CaIrO3-type MgNaF3
functional: PBEsol
crystallographic density Dx: 3.135 g/cm^3
avg. NN distance rNN: 2.049 Å
unit cell dimension a: 2.998 Å
cell parameter along the b axis: 10.04 Å
c-axis lattice parameter: 7.344 Å
shortest Mg–X distance (X any atom): 1.971 Å
measured: MgNaF3 (orthorhombic perovskite, Pnma): density 3.058 g/cm³ (298 K)

monoclinic ZnHgPb2S4 [Cm, no. 8]
functional: PBEsol
crystallographic density Dx: 6.679 g/cm^3
avg. NN distance rNN: 2.505 Å
unit cell dimension a: 29.19 Å
cell parameter along the b axis: 4.054 Å
c-axis lattice parameter: 6.918 Å
conventional unit-cell parameter β: 100.8 deg

cubic TiSnPb2O6 [Fm-3m, no. 225], (001)-plane biaxial strain: -1.5%
functional: PBEsol
crystallographic density Dx: 8.967 g/cm^3
avg. NN distance rNN: 2.113 Å
minimum first-shell coordination distance d_min of Pb: 2.784 Å
largest Pb–ligand distance in the first coordination shell: 2.823 Å
lattice strain Δd/d0 of the (001) planes: 1.238 %

rhombohedral InPb [R-3m, no. 166]
functional: PBEsol
crystallographic density Dx: 9.617 g/cm^3
avg. NN distance rNN: 3.377 Å
unit cell dimension a: 3.377 Å
c-axis lattice parameter: 16.89 Å
mean bond length between the Pb site and its 6 nearest neighbours: 3.377 Å

orthorhombic AgMo [Pmma, no. 51]
functional: PBEsol
crystallographic density Dx: 10.72 g/cm^3
avg. NN distance rNN: 2.661 Å
unit cell dimension a: 4.587 Å
cell parameter along the b axis: 2.661 Å
c-axis lattice parameter: 5.176 Å
mean bond length between the Ag site and its 12 nearest neighbours: 2.833 Å

hexagonal Mg2Y [P63/mmc, no. 194]
functional: LDA
crystallographic density Dx: 3.127 g/cm^3
avg. NN distance rNN: 3.087 Å
unit cell dimension a: 5.930 Å
c-axis lattice parameter: 9.591 Å
mean bond length between the Y site and its 16 nearest neighbours: 3.500 Å
measured: a = 6.02, c = 9.74 Å (diffraction)

L10 PtNi [P4/mmm, no. 123]
functional: PBEsol
crystallographic density Dx: 16.42 g/cm^3
avg. NN distance rNN: 2.603 Å
unit cell dimension a: 2.683 Å
c-axis lattice parameter: 3.565 Å
mean bond length between the Ni site and its 12 nearest neighbours: 2.630 Å

rhombohedral Ru2BiTiO6 [R3, no. 146]
functional: PBEsol
crystallographic density Dx: 7.993 g/cm^3
avg. NN distance rNN: 2.008 Å
unit cell dimension a: 5.132 Å
c-axis lattice parameter: 15.16 Å
mean bond length between the Ru site and its 6 nearest neighbours: 2.078 Å

orthorhombic InTe [Pnnm, no. 58]
functional: PBEsol
crystallographic density Dx: 6.716 g/cm^3
avg. NN distance rNN: 2.864 Å
unit cell dimension a: 4.605 Å
cell parameter along the b axis: 11.76 Å
c-axis lattice parameter: 4.428 Å
mean bond length between the Te site and its 3 nearest neighbours: 2.919 Å
measured: InTe (tetragonal, I4/mcm): density 6.29 g/cm³

trigonal Mg4GeSnO8 [P3m1, no. 156]
functional: PBE
crystallographic density Dx: 4.143 g/cm^3
avg. NN distance rNN: 1.926 Å
unit cell dimension a: 6.119 Å
c-axis lattice parameter: 5.150 Å
mean bond length between the Sn site and its 4 nearest neighbours: 1.979 Å

Tl5Sb4Bi [Cm]
functional: PBEsol
crystallographic density Dx: 7.609 g/cm^3
avg. NN distance rNN: 2.889 Å
unit cell dimension a: 8.259 Å
cell parameter along the b axis: 4.743 Å
c-axis lattice parameter: 19.32 Å
conventional unit-cell parameter β: 97.91 deg

cubic HgPd3 [Pm-3m, no. 221]
functional: PBEsol
crystallographic density Dx: 13.73 g/cm^3
avg. NN distance rNN: 2.811 Å
unit cell dimension a: 3.976 Å
mean bond length between the Pd site and its 12 nearest neighbours: 2.811 Å

tetragonal CdAgSb3 [I4mm, no. 107]
functional: rVV10
crystallographic density Dx: 7.105 g/cm^3
avg. NN distance rNN: 2.954 Å
unit cell dimension a: 4.018 Å
c-axis lattice parameter: 16.95 Å
mean bond length between the Ag site and its 10 nearest neighbours: 3.164 Å

alpha-PbO2-type SnO2 [Pbcn]
functional: PBEsol
crystallographic density Dx: 6.989 g/cm^3
avg. NN distance rNN: 2.042 Å
unit cell dimension a: 4.743 Å
cell parameter along the b axis: 5.753 Å
c-axis lattice parameter: 5.250 Å
mean bond length between the Sn site and its 7 nearest neighbours: 2.243 Å
measured: a = 4.714, b = 5.727, c = 5.214 Å (powder, X-ray diffraction, on the paper's own axes); SnO2 (tetragonal, hexagonal or orthorhombic): density 6.95 g/cm³

rhombohedral HgPbF3 [R3c, no. 161]
functional: PBEsol
crystallographic density Dx: 8.996 g/cm^3
avg. NN distance rNN: 2.416 Å
unit cell dimension a: 6.656 Å
c-axis lattice parameter: 13.42 Å
mean bond length between the Pb site and its 6 nearest neighbours: 2.455 Å

hexagonal NbCuLi2O4 [P-6m2, no. 187]
functional: PBEsol
crystallographic density Dx: 4.294 g/cm^3
avg. NN distance rNN: 1.957 Å
unit cell dimension a: 3.384 Å
c-axis lattice parameter: 9.137 Å
mean bond length between the Li site and its 3 nearest neighbours: 2.048 Å

NbSi7C4Ge4 [P3m1]
functional: rev-vdW-DF2
crystallographic density Dx: 4.372 g/cm^3
avg. NN distance rNN: 2.127 Å
unit cell dimension a: 3.036 Å
c-axis lattice parameter: 29.89 Å
mean bond length between the Nb site and its 10 nearest neighbours: 2.904 Å

cubic Ge [Ia-3, no. 206]
functional: PBE
crystallographic density Dx: 5.475 g/cm^3
avg. NN distance rNN: 2.477 Å
unit cell dimension a: 7.064 Å
shortest Ge–X distance (X any atom): 2.477 Å
measured: density 5846 kg/m³ (δ, cubic, metastable, decompressed from high pressure), a = 6.932 Å

cubic Co7Hf4Ge6 [Im-3m, no. 229], (110)-plane biaxial strain: +1.2%
functional: PBEsol
crystallographic density Dx: 10.98 g/cm^3
avg. NN distance rNN: 2.478 Å
minimum first-shell coordination distance d_min of Co: 2.381 Å
largest Co–ligand distance in the first coordination shell: 2.499 Å
lattice strain Δd/d0 of the (110) planes: -0.719 %

orthorhombic AlSb [Cmcm, no. 63]
functional: PBE
crystallographic density Dx: 5.134 g/cm^3
avg. NN distance rNN: 2.811 Å
unit cell dimension a: 5.658 Å
cell parameter along the b axis: 6.481 Å
c-axis lattice parameter: 5.248 Å
shortest Al–X distance (X any atom): 2.811 Å
measured: AlSb (F-43m): density 4.18 g/cm³ (solid at its melting point)

tetragonal Zn3SnO4 [P4/mmm, no. 123]
functional: PBEsol
crystallographic density Dx: 6.764 g/cm^3
avg. NN distance rNN: 2.074 Å
unit cell dimension a: 3.239 Å
c-axis lattice parameter: 8.864 Å
mean bond length between the Sn site and its 6 nearest neighbours: 2.336 Å

orthorhombic Co2CdO4 [Pmmn, no. 59]
functional: r2SCAN
crystallographic density Dx: 6.612 g/cm^3
avg. NN distance rNN: 1.942 Å
unit cell dimension a: 5.619 Å
cell parameter along the b axis: 10.81 Å
c-axis lattice parameter: 4.868 Å
mean bond length between the Cd site and its 6 nearest neighbours: 2.338 Å

trigonal Ti2TaC3 [P-3m1, no. 164]
functional: PBEsol
crystallographic density Dx: 8.412 g/cm^3
avg. NN distance rNN: 2.169 Å
unit cell dimension a: 3.081 Å
c-axis lattice parameter: 7.507 Å
mean bond length between the Ti site and its 6 nearest neighbours: 2.166 Å

perovskite SrTaNO2 [I4/mcm]
functional: PBEsol
crystallographic density Dx: 8.132 g/cm^3
avg. NN distance rNN: 2.139 Å
unit cell dimension a: 5.596 Å
c-axis lattice parameter: 8.204 Å
mean bond length between the Ta site and its 6 nearest neighbours: 2.030 Å
measured: a = 5.702, c = 8.054 Å (tetragonal perovskite)

orthorhombic ordered Zr0.25Hf0.75N [Cmmm, no. 65]
functional: PBE
crystallographic density Dx: 12.03 g/cm^3
avg. NN distance rNN: 2.259 Å
unit cell dimension a: 6.440 Å
cell parameter along the b axis: 9.106 Å
c-axis lattice parameter: 3.215 Å
mean bond length between the Hf site and its 6 nearest neighbours: 2.265 Å

trigonal Al3NSb2 [P3m1, no. 156]
functional: PBEsol
crystallographic density Dx: 4.184 g/cm^3
avg. NN distance rNN: 2.272 Å
unit cell dimension a: 4.055 Å
c-axis lattice parameter: 18.87 Å
mean bond length between the N site and its 4 nearest neighbours: 2.164 Å

orthorhombic SnCoCuPd [Pmm2, no. 25]
functional: PBEsol
crystallographic density Dx: 10.30 g/cm^3
avg. NN distance rNN: 2.655 Å
unit cell dimension a: 4.357 Å
cell parameter along the b axis: 5.417 Å
c-axis lattice parameter: 4.748 Å
mean bond length between the Co site and its 12 nearest neighbours: 2.704 Å

zinc-blende CdS [F-43m]
functional: PBE+D3(BJ)
crystallographic density Dx: 4.770 g/cm^3
avg. NN distance rNN: 2.537 Å
unit cell dimension a: 5.859 Å
shortest Cd–X distance (X any atom): 2.537 Å
measured: density 4.83 g/cm³ (cubic, 298 K), a = 5.81 Å (cubic)

Rh2ZnO4 spinel, (001)-plane biaxial strain: +1%
functional: PBE
crystallographic density Dx: 6.900 g/cm^3
avg. NN distance rNN: 2.046 Å
minimum first-shell coordination distance d_min of Rh: 2.064 Å
largest Rh–ligand distance in the first coordination shell: 2.071 Å
lattice strain Δd/d0 of the (001) planes: -1.133 %

orthorhombic Na3InS2 [Pmmm, no. 47]
functional: r2SCAN
crystallographic density Dx: 2.471 g/cm^3
avg. NN distance rNN: 2.664 Å
unit cell dimension a: 3.957 Å
cell parameter along the b axis: 5.212 Å
c-axis lattice parameter: 8.079 Å
mean bond length between the S site and its 6 nearest neighbours: 2.754 Å

rhombohedral AlGa2LuO6 [R3, no. 146]
functional: PBEsol
crystallographic density Dx: 7.025 g/cm^3
avg. NN distance rNN: 1.945 Å
unit cell dimension a: 5.108 Å
c-axis lattice parameter: 13.73 Å
mean bond length between the Lu site and its 6 nearest neighbours: 2.216 Å

tetragonal InNiLa2Sb4 [P-4m2, no. 115]
functional: PBE
crystallographic density Dx: 7.361 g/cm^3
avg. NN distance rNN: 3.046 Å
unit cell dimension a: 4.416 Å
c-axis lattice parameter: 10.85 Å
mean bond length between the In site and its 4 nearest neighbours: 2.884 Å